DFT results

La6Sn2NO (Fm-3m, cubic) by r2SCAN+SOC → density of states within about 0.4 eV of the Fermi level 0.748 states/eV per atom
ScTa2Ru (010) surface (Immm, orthorhombic), film thickness 9.0 Å by DFT-r2SCAN → surface energy 2.2 J/m2
TaCoNiSi3 (R3m, rhombohedral), substitutional In on the Si site (InSi) (next to 3 Co and 1 Ni), site fraction 1/12 by optPBE-vdW → density of states within about 0.4 eV of the Fermi level 0.255 states/eV per atom
GaAl2P3 (110) surface (C222_1, orthorhombic), film thickness 15.5 Å by DFT-HSE06 → mean distance to the nearest neighbour 2.329 Å, distance between the film's outermost nuclei 14.75 Å, shortest distance between two atoms 2.280 Å
SiO2 (P1), S substituting for O (site 8 of 8), 1 in 40 by evGW0@r2SCAN → calculated widest gap near the Fermi level 8.561 eV, calculated gap between filled and empty levels 8.561 eV [measured: undoped SiO2 (quartz, P3121): band gap = 9.0 eV (approximate)]
Cs2Mg2Zn6As3P3 (C2, monoclinic) by DFT-r2SCAN → electron effective mass 0.24 m_e
RbAgO2 (C2/c, monoclinic) by DFT-r2SCAN → volume 22 Å³/atom
AgAlS2 (R-3m, rhombohedral) by evGW@r2SCAN → calculated widest gap near the Fermi level 3.006 eV, calculated gap between filled and empty levels 3.006 eV [measured: AgAlS2 (I-42d): band gap = 3.13 eV (single crystal, room-temperature gap)]
GdPtP (P-6m2), (11-20) surface, 4.1 Å film by DFT-HSE06 → density of states within about 0.2 eV of the Fermi level 0.215 states/eV per atom, spin polarisation near the Fermi level 53.44 %, largest spin moment on one atom 7.065 μB
Zr3TaSi2 (Fmm2, orthorhombic) by DFT-PBEsol → density of states within about 0.2 eV of the Fermi level 0.409 states/eV per atom, shear modulus (Hill average) 107.2 GPa, Young's modulus (Hill average) 261.5 GPa, Poisson's ratio (Hill average) 0.220, longitudinal speed of sound in a polycrystal 6.154 km/s, transverse speed of sound in a polycrystal 3.686 km/s
Cd2Hg4S3Se3 (Cm) by DFT (LDA) → formation energy -0.3 eV/atom
La2Ni4AlP3 (P-4m2), neutral La vacancy, 30-atom cell, from the pure elements by DFT-r2SCAN → formation energy 4.5 eV
PbI2 (P3m1, trigonal), sheet, thickness of 4 layers by DFT (LDA) → electron affinity 4.2 eV
La2Ir3CuAl4 (C222, orthorhombic), substitutional Zn on the Al site (ZnAl) (site 2 of 3), site fraction 1/12 by optB88-vdW (remark: doubtful: it includes the strain energy of another functional's geometry) → substitution energy 0.9 eV
NbW3S5Te3 (P3m1) by r2SCAN+rVV10 → density of states within about 0.4 eV of the Fermi level 0.273 states/eV per atom
MgPd2As (Pnma, orthorhombic) by DFT-PBEsol → elastic Debye temperature 288.7 K